DFT results

Within HSE06 hybrid DFT, NaSbSe$_{2}$ in C2/m is found to have a calculated E$_{gap}$ of 1.18 eV. In experiments on NaSbSe2 (Fm-3m), the band gap is 1.3 eV (298 K, approximate).
The (110) surface of TiTa2Te4 in C2/m (6.9 Å film) was studied in PBEsol+DMFT, where its calculated E$_{gap}$ equals 0.00 eV.
A 2D sheet of GaSBr in Pmn2$_{1}$ (3 layers) was studied in r2SCAN+D3(BJ), where its calculated E$_{gap}$ equals 2.72 eV.
a SrSn$_{2}$Se$_{3}$(1 1 0) slab in Pmc2$_{1}$ (11.3 Å film) was studied in HSE06 hybrid DFT, where its calculated E$_{gap}$ equals 1.28 eV.
Within HSE06 hybrid DFT, Pb$_{5}$MgTeSe$_{3}$S$_{2}$ in I4mm is found to have a calculated E$_{gap}$ of 0.64 eV.
CaZnW2O8 in I-4 was studied in OFR2, where its calculated E$_{gap}$ equals 2.73 eV.
Within r2SCAN meta-GGA, a (110)-oriented film of YbIr (about 12 Å thick, with Pd for the outermost Ir) is found to have a calculated E$_{gap}$ of 0.00 eV.
Within r2SCAN meta-GGA, Hf2Ta6SiGe3 in C2 is found to have a calculated E$_{gap}$ of 0.00 eV.
Within HSE12s, an orthorhombic inverse perovskite Sr$_{3}$SiO(0 0 1) slab (3.5 Å film) is found to have a calculated E$_{gap}$ of 0.29 eV. In the lab, bulk Sr3SiO (Pnma) shows a band gap of 0.84 eV (powder, diffuse reflectance).
Within MS-B86bl, Co$_{2}$ZrSi$_{2}$ in I4/mmm is found to have a calculated E$_{gap}$ of 0.00 eV.
Within HSE06 hybrid DFT, a Ni$_{2}$Ge$_{3}$O$_{8}$(1 0 0) slab in C2/m (14.1 Å film) is found to have a calculated E$_{gap}$ of 4.03 eV.
a HfCoSi(1 0 0) slab in P4/nmm (5.5 Å film) was studied in PBEsol+DMFT, where its calculated E$_{gap}$ equals 0.00 eV.
Cu$_{2}$ZnSnSe$_{2}$Te$_{2}$ in Fmm2 was studied in HSE06 hybrid DFT (remark: doubtful), where its calculated E$_{gap}$ equals 0.27 eV.
The (101) surface of Tl2SeI4 in I4/mmm (11.7 Å film) was studied in TASK, where its calculated E$_{gap}$ equals 2.07 eV.
Within BLYP, Fe4Co4PtNi in Amm2 is found to have a calculated E$_{gap}$ of 0.00 eV.
Within HISS+SOC, the (010) surface of VWMo2Si8 in Cmm2 (3.9 Å film) is found to have a calculated E$_{gap}$ of 0.00 eV.
Within HSE06 hybrid DFT, CsGaO$_{2}$ in C2/m is found to have a calculated E$_{gap}$ of 3.79 eV.
a TaNbW$_{2}$(1 1 0) slab in P4/mmm (11.3 Å film) was studied in HSE06 hybrid DFT, where its calculated E$_{gap}$ equals 0.00 eV.
Within r2SCAN meta-GGA, Sr$_{2}$SH$_{2}$ in P-3m1 (remark: doubtful) is found to have a calculated E$_{gap}$ of 2.25 eV.
a Ti$_{2}$MoGe$_{6}$(0 0 1) slab in C222 (13.4 Å film) was studied in DFT (PBEsol), where its calculated E$_{gap}$ equals 0.00 eV.
GdPd2Si in Pnma was studied in HISS, where its calculated E$_{gap}$ equals 0.00 eV.
In$_{3}$PSb$_{2}$ in P-3m1 was studied in HISS, where its calculated E$_{gap}$ equals 0.00 eV.
Within r2SCAN+D3(BJ), ordered MoS0.5Se0.5Te in C2/m is found to have a calculated E$_{gap}$ of 0.40 eV.
a Ca$_{3}$Mg$_{2}$Ag(1 1 0) slab in P4/mmm (5.2 Å film) was studied in HSE06 hybrid DFT, where its calculated E$_{gap}$ equals 0.00 eV.
Ca$_{3}$Zn$_{4}$ in Immm was studied in BEEF-vdW, where its calculated E$_{gap}$ equals 0.00 eV.
Within HSE06 hybrid DFT, a WPt$_{5}$(10-10) slab in R32 (8.3 Å film) is found to have a calculated E$_{gap}$ of 0.00 eV.
a RhCo(1 0 1) slab in P4/mmm (10.5 Å film) was studied in r2SCAN meta-GGA, where its calculated E$_{gap}$ equals 0.00 eV.
Ag3Cu7 in Pmmm was studied in HSE06 hybrid DFT, where its calculated E$_{gap}$ equals 0.00 eV.
Within HSE06 hybrid DFT, a WRu$_{2}$(0 0 1) slab in I4$_{1}$/amd (11.7 Å film) is found to have a calculated E$_{gap}$ of 0.00 eV.
a B1 yttrium monoantimonide(0 0 1) slab (9.2 Å film) was studied in r2SCAN meta-GGA, where its calculated E$_{gap}$ equals 0.00 eV.
Within GAM, Al$_{3}$BAs$_{4}$ in Cm is found to have a calculated E$_{gap}$ of 0.83 eV.
Within HSE03, a Sn$_{2}$NiF$_{6}$(10-10) slab in P-3 (10.1 Å film) is found to have a calculated E$_{gap}$ of 3.97 eV.